First-principles data

crystal	symmetry	system	measured	functional	remark	result
Zn$_{2}$SSe	R3m	(11-20) face, 3.9 Å film	-	PET-OMat-S (machine-learned potential)	-	surface energy 0.26 J/m2
K$_{2}$Au$_{3}$	Immm	(100) face, 4.8 Å film	-	optB86b-vdW	doubtful	density of states within about 0.2 eV of the Fermi level 0.299 states/eV per atom
Ba$_{2}$CaF$_{6}$	P-3m1	-	-	GGA-PBEsol	-	lowest optical phonon at the zone centre (negative if imaginary) 60.91 cm⁻¹
AlIn5Ga2N6As2	Imm2	-	-	PET-OMat-S (machine-learned potential)	-	longitudinal speed of sound in a polycrystal 5.195 km/s; transverse speed of sound in a polycrystal 2.786 km/s; elastic Debye temperature 360.2 K
inverse perovskite Ca$_{3}$PbO	-	-	volume = 22.77 Å³/atom (diffraction)	DFT-LDA	-	volume 21.3 Å³/atom
chromium tetraboride (CrB$_{4}$)	Immm	(110) face, 7.2 Å film	-	BLYP	doubtful	work function 4.86 eV
InBAs$_{2}$	R3m	-	-	DFT-LDA	-	lattice constant a 3.771 Å; lattice constant c 19.44 Å; density 5.731 g/cm³; mean distance to the nearest neighbour 2.208 Å; shortest distance between two atoms 2.032 Å
Hf$_{4}$GeSiN$_{8}$	C2/m	-	-	SevenNet-l3i5 (machine-learned potential)	doubtful: the cell and its end members may not have kept one structure	energy of mixing from Ge5SiN8 and Hf5SiN8 in the R-3m structure 65.00 meV/atom
W$_{2}$MoS$_{3}$Se$_{3}$	Cm	two-dimensional crystal, 1 layer	-	PBE+D3(BJ)	doubtful	electron affinity 3.80 eV
IrCuAl$_{3}$	P3m1	-	-	GGA-PBE	-	volume 15.6 Å³/atom
KNa$_{2}$Cl$_{3}$	Immm	(010) face, 11.8 Å film	-	WC	-	electron affinity 0.97 eV
TiCrC$_{2}$	R-3m	(11-20) face, 8.8 Å film	-	DFT-LDA	doubtful: it includes the strain energy of another functional's geometry	surface energy 3.39 J/m2